According to LDA, cuprite-type Ag2O in Pn-3m, no. 224 (P = 2 GPa) has a unit cell dimension a of 4.605 Å, a volumetric mass density of 7.883 g/cm³, an average distance from each atom to its closest neighbor of 1.994 Å and a mean distance between the silver site and the 2 closest atoms of 1.994 Å. Measurements on Ag2O (C3 (cuprite type), Pn-3m) at ambient pressure find a = 4.74 Å (diffraction). Measurements on Ag2O (Pn-3m) at ambient pressure find a density of 7200 kg/m³. According to LDA, MgZnO2 in P-4m2 (-0.5% biaxial strain in the (001) plane) has a calculated electronic band gap of 2.11 eV. In experiments on MgZnO2 (alloy, P63mc), the band gap is 4.5 eV (film). According to PBEsol, V2InC in P6_3/mmc, no. 194 (+3% strain along [1-100], no Poisson relaxation) has a calculated electronic band gap of 0.00 eV. At the PBE level, D022 VNi3 (P = 6 GPa) shows a density of states within about 0.2 eV of the Fermi energy of 0.650 states/eV per atom and an average electron speed at the Fermi level of 2.782 10⁵ m/s. According to PET-OMat-S (machine-learned potential), HfFe6Ga6 in Immm, no. 71 (biaxial ε∥ = +1.5%, (001) plane) has a V/N of 14.1 A^3/atom. At the PBE+D3(BJ) level, Janus SnSSe in P3m1, no. 156 shows a V/N of 24.0 A^3/atom. According to PET-OMat-S (machine-learned potential), Cs4GaVAs4 in I222, no. 23 (biaxial ε∥ = -3.6%, (010) plane) has a V/N of 36.3 A^3/atom. At the PBEsol level, ordered Hf0.5Ti0.5VO4 in Cm, no. 8 (biaxial ε∥ = -1.2%, (010) plane) shows a density of states within about 0.4 eV of the Fermi energy of 0.286 states/eV per atom, a spin polarization P close to the Fermi level of 87.65 %, a max. atomic spin moment ms of 0.760 μB, an E_strain of 3.692 meV per atom and an average in-plane stress (σxx + σyy)/2 (tensile > 0) of -4.186 GPa.